DFT-PBEsol predicts that 15R-SiC (space group R3m) (+1.5% shear strain between [0001] and [11-20]) has a mean distance to the nearest neighbour of 1.882 Å, a shortest distance from Si to its first shell of neighbours of 1.881 Å and a longest distance from Si to its first shell of neighbours of 1.895 Å.
DFT-PBEsol predicts that cubic Laves phase LaAl2 has a volume of 21.8 Å³/atom.
MACE-MPA-0 (machine-learned potential) predicts that PbZrO2Se (space group P4/mmm, No. 123) (at a pressure of 5 GPa) (remark: without LO-TO splitting) has a top optical phonon of 415 cm-1.
DFT-r2SCAN predicts that TiVGe4 (space group F222, No. 22) (uniaxially strained by +3% along [010]) has a density of states within about 0.2 eV of the Fermi level of 0.449 states/eV per atom, an energy relative to the unstrained cell of 9.018 meV/atom and a uniaxial stress, positive in tension of 5.809 GPa.
rev-vdW-DF2 gives CaHfAs2 (space group R-3m) a lowest optical phonon at the zone centre (negative if imaginary) of 107.0 cm⁻¹.
MACE-MPA-0 (machine-learned potential) predicts that La4Mn3FeSi4 (space group Pmm2, No. 25) has an energy of formation of -0.55 eV/atom.
PW91 gives AlN (space group F-43m, No. 216) (biaxial ε∥ = +2%, (111) plane) (remark: without LO-TO splitting) a top optical phonon of 624 cm-1. Experiment gives AlN (F-43m) a highest zone-centre phonon of 646 cm⁻¹ (film, infrared spectroscopic ellipsometry).
PW91 predicts that PdAu3Sn (space group P3m1, No. 156) (biaxial ε∥ = -1.5%, (0001) plane) has a density of states within about 0.2 eV of the Fermi level of 0.436 states/eV per atom.
WC predicts that CsLaCl4 (space group R-3m) (remark: without LO-TO splitting) has a top optical phonon of 247 cm-1.
DFT-r2SCAN predicts that orthorhombic ZnSb (space group Pbca, No. 61) (uniaxially strained by -1% along [100]) has a lowest optical phonon at the zone centre (negative if imaginary) of 42.06 cm⁻¹.
LAK predicts that YGaAlN3 (space group Cm, No. 8) (uniaxially strained by +1.5% along [001]) has a calculated band gap of 3.19 eV.
DFT-PBEsol gives full-Heusler VFe2Al a volume of 11.2 Å³/atom.
RPBE gives Cd4Zn4Te7Se (space group P3m1, No. 156) a hole mass (harmonic mean over directions) of 0.249 m_e.
DFT (LDA) gives LiBeAs (space group P4/nmm, No. 129) (uniaxially strained by -1% along [100]) a mean electron mass of 0.30 m_e.
SCAN gives V6SiAs (space group Pm-3, No. 200) (uniaxially strained by -1% along [001]) a density of states within about 0.2 eV of the Fermi level of 0.970 states/eV per atom.
DFT-PBEsol predicts that MnCoB2 (space group Pmn21, No. 31) (uniaxially strained by -0.5% along [100]) has a density of states within about 0.2 eV of the Fermi level of 0.522 states/eV per atom, a spin polarisation near the Fermi level of -44.65 %, a largest spin moment on one atom of 1.656 μB, an energy relative to the unstrained cell of 0.237 meV/atom and a uniaxial stress, positive in tension of -1.821 GPa.